rhombohedral Ir2 Ni15 Os1 Zn2 in R-3m | r2SCAN meta-GGA | volume: 11.4 Å³/atom
tetragonal aluminium tantalate in I41/a | r2SCAN meta-GGA | volume: 9.6 Å³/atom [lab value: AlTaO4 (C2/m): volume = 11.73 Å³/atom (diffraction)]